DFT results

With r²SCAN, we obtain for Mn5Si3-type Mo5Si3 (-3% strain applied along the [0001] axis) a cell volume per atom of 14 Å³ per atom. Experiment gives unstrained Mo5Si3 (I4/mcm) a volume of 14.17 Å³/atom (diffraction).